GGA-PBE run on ordered Sn₀.₅Ge₀.₅ in P6₃mc, uniaxial [11-20] strain of -1.6% (remark: without LO-TO splitting) finished: highest Γ-point phonon frequency = 225 1/cm
GGA-PBE run on SnGe2N4 in Imma, -0.75% biaxial strain in the (001) plane finished: atomic volume = 11 A^3/atom
PET-OMat-S (machine-learned potential) run on RuPtGeSi in P2₁ (remark: without LO-TO splitting) finished: highest Γ-point phonon frequency = 325 1/cm
GLLB-SC run on GaAlCu₂O₄ in P-3m1, -2.4% biaxial strain parallel to (10-10) finished: calculated E_g = 2.7 eV [experiment: unstrained CuAl0.5Ga0.5O2 (alloy, R-3m): band gap 2.84 eV (optical absorption)]
GGA-PBE run on Ba₂AsSbS₆ in Fm-3m finished: calculated E_g = 0.0 eV
GGA-PBE run on SrIrCoAs2 in P3221 finished: atomic volume = 20 A^3/atom
RPBE run on Fe₃MoGe₄ in R3 (remark: doubtful: it includes the strain energy of another functional's geometry) finished: E_f = 0.0 eV/atom
rev-vdW-DF2 run on hexagonal boron nitride, sheared by +5.4% between the [1-100] and [11-20] axes finished: mean nearest-neighbour (NN) spacing = 1.431 Å, minimum first-shell coordination distance d_min of B = 1.431 Å, largest B–ligand distance in the first coordination shell = 1.471 Å